When GaIn2N2As in P3m1, No. 156 (uniaxial strain ε = +2% along [0001]) is calculated with PBE+D3, the volume is 18.4 Å3/atom.

When VSi in Cmmm, No. 65 is calculated with MACE-MPA-0 (machine-learned potential), the volume is 13.0 Å3/atom.

When KAs2 in Fd-3m is calculated with DFT (PBEsol) (remark: doubtful), the formation energy is -0.17 eV/atom. Experiment gives KAs2 (phase not stated) a formation enthalpy of -127.2 kJ/mol (298 K).

We ran HSE06@PBE on La2O2Se in P-3m1, No. 164 (uniaxial strain ε = +2% along [0001]) and found that its calculated direct band gap is 3.814 eV.

When Ni2CoHf3P3 in Amm2, No. 38 is calculated with DFT (PBE), the DOS at the Fermi level is 0.571 states/eV per atom.

We ran PET-OMAD-S (machine-learned potential) on MoRe in Cmm2 and found that its wavenumber of the lowest-lying optical phonon at the Brillouin zone centre (negative if imaginary) is -28.30 cm-1.

When SnBi in Fm-3m, No. 225 (uniaxial strain ε = -1% along [110]) is calculated with DFT (PBE) (remark: doubtful: the k-mesh, or the interpolation on it, may be too coarse), the density of states within about 0.2 eV of the Fermi energy is 0.614 states/eV per atom and the Fermi velocity averaged over the Fermi surface is 12.62 10⁵ m/s.

We ran DFT (PBE) on Al3B5C in Amm2, No. 38 (-1.5% (001) biaxial strain) and found that its volume is 8.5 Å3/atom.

When a free-standing 2D crystal of ordered AlTe0.25Se0.5S0.25 (in-plane ε_xx = ε_yy = +3%) is calculated with CHGNet 0.3.0+D3(BJ) (machine-learned potential), the wavenumber of the lowest-lying optical phonon at the Brillouin zone centre (negative if imaginary) is -36.16 cm-1.

We ran DFT (PBEsol) on Co5Fe in P2/m, No. 10 (under +3.6% shear between [010] and [001]) and found that its average nearest-neighbor distance is 2.418 Å, its smallest first-neighbour distance of iron is 2.441 Å and its largest Fe–ligand distance in the first coordination shell is 2.521 Å.

We ran HSE06@PBE on a sheet of Hf3S4Se2 and found that its calculated direct band gap is 2.029 eV.

When hcp Ag in P63/mmc (+1.5% biaxial strain in the (11-20) plane, other dimensions held) is calculated with DFT (r2SCAN), the density of states within about 0.2 eV of the Fermi energy is 0.278 states/eV per atom and the Fermi velocity averaged over the Fermi surface is 13.89 10⁵ m/s.

When Co2B in I4/mcm, No. 140 (+3% biaxial strain parallel to (001), zero out-of-plane strain) is calculated with DFT (PBE) (remark: doubtful), the E(ε) − E(0) is 28.17 meV atom⁻¹.

We ran DFT (PBE) on AlFeCo2 in P4/mmm, No. 123 and found that its Fermi velocity averaged over the Fermi surface is 5.253 10⁵ m/s and its largest local spin magnetic moment μ_spin is 2.818 μB. When CoFe0.5Al0.5 (Pm-3m) is measured, the ordered moment is 2.68 μB (film, 10 nm, for Fe, 300 K, XMCD sum rules).

We ran EAM (force field) on Mo3W2Ta2 in C2/m, No. 12 (-2.4% (001) biaxial strain) and found that its E(ε) − E(0) is 26.28 meV atom⁻¹ and its average of the two in-plane principal stresses (tension taken as positive) is -10.87 GPa.

We ran SevenNet-l3i5 (machine-learned potential) on ordered Ga1.5Al0.5NAs in P-4m2, No. 115 (remark: doubtful: it relaxed to a cell whose proportions differ from the given one's by over 8%) and found that its G_VRH is 33.18 GPa, its Hill-averaged Young's modulus is 88.51 GPa, its elastic stiffness constant C11 is 131.3 GPa, its elastic stiffness constant C12 is 51.29 GPa, its elastic stiffness constant C13 is 78.36 GPa and its elastic stiffness constant C33 is 123.3 GPa.